DFT results

Task: estimate the DFT (r2SCAN) result for Sm3Pd3Bi4 [I-43d].
Answer: average volume per atom 25.3 A^3/atom

Task: estimate the DFT (r2SCAN) result for orthorhombic FeGa2 [Fmmm, orthorhombic].
Answer: average volume per atom 16.1 A^3/atom

Q: What does DFT (r2SCAN) give for monoclinic K2HAsO4 [P2_1, monoclinic]?
A: The average volume per atom is 16.1 A^3/atom.

Q: What does hybrid DFT (HSE06) give for tetragonal YbBiO4 [I4_1/a, tetragonal]?
A: The average volume per atom is 12.8 A^3/atom.

Q: What does DFT (r2SCAN) give for monoclinic Ca2MnSbO6 [P2_1/m, monoclinic]?
A: The average volume per atom is 11.7 A^3/atom.

Q: What does DFT (r2SCAN) give for MnNiSi [F-43m]?
A: The average volume per atom is 13.5 A^3/atom.

Q: What does DFT (r2SCAN) give for rhombohedral Rb2KAu7 [R3m, rhombohedral]?
A: The average volume per atom is 26.8 A^3/atom.

Q: What does r2SCAN+rVV10 give for CaIn2S4 [R-3m]?
A: The average volume per atom is 25.4 A^3/atom.
Experiment gives CaIn2S4 (Fd-3m) a volume of 22.33 Å³/atom (diffraction).

Q: What does DFT (PBEsol) give for beta-Si3N4 [P6_3/m, hexagonal]?
A: The average volume per atom is 10.5 A^3/atom.
In the lab, it shows a volume of 10.42 Å³/atom (diffraction).

Task: estimate the r2SCAN+U result for Fe2ClF5 [Imm2].
Answer: average volume per atom 14.3 A^3/atom

Task: estimate the DFT (r2SCAN) result for rhombohedral Ca3Pt2 [R-3, rhombohedral].
Answer: average volume per atom 25.0 A^3/atom

Task: estimate the DFT (r2SCAN) result for orthorhombic LuNiGe2 [Immm, orthorhombic].
Answer: average volume per atom 16.8 A^3/atom
Experiment gives it a volume of 16.95 Å³/atom (293 K, diffraction).

Q: What does r2SCAN+U+rVV10 give for monoclinic KNaMn2O4 [Pm, monoclinic]?
A: The average volume per atom is 12.1 A^3/atom.

Q: What does r2SCAN0 give for CaZrF6 [Ia-3]?
A: The average volume per atom is 13.8 A^3/atom.

Q: What does DFT (r2SCAN) give for tetragonal LiNiBeSi [I4/mmm, tetragonal]?
A: The average volume per atom is 10.1 A^3/atom.

Q: What does DFT (r2SCAN) give for Ba3Rh5Ir [P-3m1]?
A: The average volume per atom is 20.3 A^3/atom.

Q: What does DFT (PBE) give for hexagonal ScNi2Zn2Ge [P6/mmm, hexagonal]?
A: The average volume per atom is 14.8 A^3/atom.

Q: What does DFT (r2SCAN) give for HfAuAl [P3m1]?
A: The average volume per atom is 19.4 A^3/atom.

Task: estimate the DFT (r2SCAN) result for orthorhombic KAu4 [Cmcm, orthorhombic].
Answer: average volume per atom 30.1 A^3/atom

Task: estimate the DFT (r2SCAN) result for double perovskite Sr2CoNbO6 [Fm-3m, cubic].
Answer: average volume per atom 11.7 A^3/atom

Task: estimate the DFT (r2SCAN) result for tetragonal Nb4N5 [I4/m, tetragonal].
Answer: average volume per atom 11.2 A^3/atom
In experiments on it, the volume is 11.28 Å³/atom (diffraction).

Task: estimate the DFT (r2SCAN) result for cubic Ag2Se [Fd-3m, cubic].
Answer: average volume per atom 61.0 A^3/atom
Measurements on Ag2Se (P212121) find a volume of 19.86 Å³/atom (290 K, diffraction).

Q: What does DFT (r2SCAN) give for orthorhombic Cs2Hg2O3 [Imm2, orthorhombic]?
A: The average volume per atom is 29.9 A^3/atom.

Q: What does r2SCAN+rVV10 give for BaSrTcO4 [P4/nmm]?
A: The average volume per atom is 14.6 A^3/atom.